Within DFT-r2SCAN, Zn2Sn3S5 in I4/mmm is found to have an average volume per atom of 22.3 Å³ per atom.
Within revPBE, YLuN2 in P-6m2 (at 5 GPa) is found to have an average volume per atom of 16.3 Å³ per atom.
Within DFT (LDA), Mo2WReO12 in Imm2 is found to have an average volume per atom of 13.4 Å³ per atom.
Within PBE+D3(BJ), MoW2NbS8 in P-6m2 is found to have an average volume per atom of 17.6 Å³ per atom.
BiTeCl in P6_3mc was studied in PET-MAD-S 1.6+D3(BJ) (machine-learned potential), where its average volume per atom equals 32.8 Å³ per atom.
SnZn2LaAs in P4/nmm was studied in PET-OMat-S (machine-learned potential), where its average volume per atom equals 22.7 Å³ per atom.
ordered Hf0.5Zr0.5NbO4 in Amm2 was studied in MACE-MPA-0 (machine-learned potential), where its average volume per atom equals 11.2 Å³ per atom.
Within DFT-PBEsol, β1-Ni3Si is found to have an average volume per atom of 10.4 Å³ per atom.
Within PBE+U, CoCd3RbF9 in Cc is found to have an average volume per atom of 19.0 Å³ per atom.
Pb6S5Se in P-6m2 was studied in DFT-PBEsol, where its average volume per atom equals 31.9 Å³ per atom.
B2 W0.5Mo0.5 was studied in rev-vdW-DF2, where its average volume per atom equals 15.8 Å³ per atom.
Within PET-OMat-S (machine-learned potential), Cs4Ge3S3 in Fmm2 is found to have an average volume per atom of 38.4 Å³ per atom.
Experiment gives Fe (Fm-3m) a volume of 11.58 Å³/atom (diffraction). Within DFT-PBE, Fe in Fm-3m (remark: doubtful) is found to have an average volume per atom of 10.3 Å³ per atom.
Within DFT-PBEsol, Laves phase Bi2Cs in Fd-3m is found to have an average volume per atom of 37.3 Å³ per atom.
Within DFT-r2SCAN, In2BSb3 in Imm2 (+2.4% uniaxial strain along [001]) is found to have an average volume per atom of 28.9 Å³ per atom.
Within PET-OMat-S (machine-learned potential), CuIr in R-3m (started as C2/m) is found to have an average volume per atom of 13.4 Å³ per atom.
ordered AlTa0.5Nb0.5O4 in Cm (-1.5% biaxial strain in the (001) plane) was studied in WC, where its average volume per atom equals 11.6 Å³ per atom.
ZrTi3O8 in Cm (+3% biaxial strain in the (010) plane) was studied in rigid-ion Morse (force field), where its average volume per atom equals 12.7 Å³ per atom.
Within PBE+D3(BJ), InAuSSe in P3m1 is found to have an average volume per atom of 26.5 Å³ per atom.
Experiment gives unstrained CoSi2 (Fm-3m) a volume of 12.87 Å³/atom (diffraction). Within RPBE, CaF2-type CoSi2 (+2% biaxial strain in the (001) plane) is found to have an average volume per atom of 13.3 Å³ per atom.
Zn6S4TeSe in R3 was studied in Stillinger-Weber (force field), where its average volume per atom equals 21.9 Å³ per atom.
Nb5Ti5Ge6 in Amm2 (+1.2% uniaxial strain along [100]) was studied in DFT-PBEsol, where its average volume per atom equals 16.5 Å³ per atom.
YCl in P6_3mc was studied in DFT (LDA), where its average volume per atom equals 24.0 Å³ per atom.
Within DFT-PBEsol, NaAuH2O2 in Pm (at 12 GPa) (remark: doubtful: the cell's symmetry or starting geometry may have kept it from a lower structure) is found to have an average volume per atom of 9.2 Å³ per atom.
Within MACE-MPA-0 (machine-learned potential), SrPbSn2O6 in P4/mmm is found to have an average volume per atom of 13.9 Å³ per atom.
When unstrained TiO2 (P42/mnm) is measured, the volume is 10.39 Å³/atom (300 K, diffraction). TiO2(B) in C2/m (-2% uniaxial strain along [010]) was studied in DFT-r2SCAN, where its average volume per atom equals 11.9 Å³ per atom.
Within DFT-r2SCAN, PbSrZr2O6 in Pmm2 is found to have an average volume per atom of 14.5 Å³ per atom.
Experimentally, ReO3 (Pm-3m) has a volume of 13.02 Å³/atom (diffraction). Within PET-OMat-S (machine-learned potential), cubic ReO3 is found to have an average volume per atom of 13.6 Å³ per atom.
Within GFN1-xTB (tight binding), Ti4O5 in I4/m is found to have an average volume per atom of 10.0 Å³ per atom.
MoHfC in P31m was studied in DFT-PBEsol, where its average volume per atom equals 13.7 Å³ per atom.
Experimentally, Si (Fd-3m) has a volume of 20.02 Å³/atom (300 K, diffraction). 4H-Si was studied in rSCAN, where its average volume per atom equals 20.1 Å³ per atom.
AlB3N4 in Imm2 was studied in PBE+D3(BJ), where its average volume per atom equals 10.3 Å³ per atom.